rhombohedral Mn₂BiPO₆ [R3m] by DFT (PBE) => largest atomic spin magnetic moment 3.824 μB
hexagonal ordered InGa₀.₅Al₀.₅O₃ [P-6m2] by mBJ (remark: doubtful) => harmonic average of the effective mass of holes over crystal directions 2.574 m_e
ZrWN2 [R-3m] by LAK => N(E) within ~0.2 eV of E_F 0.446 states/eV per atom, average Fermi velocity 6.314 10⁵ m/s
trigonal ordered In₀.₅Ga₀.₅Sb [P3m1], (0001) biaxial strain, ε = -1% by WC => V/N 31.7 Å³/atom
cubic InCuAuCo [F-43m] by DFT (LDA) => V/N 13.9 Å³/atom
orthorhombic AlBN₂ [Amm2] by PBE+D2 => computed direct gap E_g,dir 3.063 eV
Zn10SSe8Te [Cm], -3% biaxial strain in the (001) plane by PBE+D3(BJ) => computed bandgap 0.94 eV
hexagonal ReBaO₃ [P6₃/mmc] by PET-OMat-S (machine-learned potential) => minimum optical phonon frequency ω_min at the Γ point (imaginary modes negative) -172.2 cm⁻¹
monoclinic ordered ReSe₀.₅Te₁.₅ [P2₁/m] by DFT (r2SCAN) => N(E) within ~0.4 eV of E_F 0.507 states/eV per atom
trigonal Al₂InN₂As [P3m1] by DFT (PBEsol) => computed bandgap 0.00 eV
open-framework Si (Si24) by GFN1-xTB (tight binding) => shear modulus (VRH average) 33.36 GPa, isotropic Young's modulus in the Voigt–Reuss–Hill (VRH) scheme 86.64 GPa, energy relative to the diamond cubic phase 126.3 meV per atom, ν_VRH 0.299, H_V (empirical estimate) 5.037 GPa; vs measured: Si (Fd-3m): shear modulus 63.7 GPa (300 K), Young's modulus 162 GPa, Vickers hardness 11.7 GPa (175 g load); Si (diamond cubic, Fd-3m): Poisson's ratio 0.28 (300 K, (100) orientation)
trigonal NiCoFe [P3m1] by EAM (force field) => minimum optical phonon frequency ω_min at the Γ point (imaginary modes negative) 101.7 cm⁻¹
hexagonal ordered Mo₀.₅W₀.₅S₂ [P-6m2], (0001) biaxial strain, ε_∥ = +2%, ε_⊥ = 0 by PBE+D3(BJ) (remark: without LO-TO splitting) => highest Γ-point phonon frequency 457 cm⁻¹
InGaAlSb3 [P3m1] by PET-MAD-S 1.6 (machine-learned potential) => bulk elastic modulus 46 GPa
wurtzite Si₀.₅Ge₀.₅ [P6₃mc], -3.6% [0001] uniaxial strain, lateral dimensions fixed by GFN1-xTB (tight binding) => computed direct gap E_g,dir 0.579 eV
cubic GeTe [Fm-3m], +1.5% biaxial strain in the (001) plane by DFT (PBE) => V/N 28.5 Å³/atom; vs measured: unstrained GeTe (Fm-3m): volume 27.16 Å³/atom (diffraction)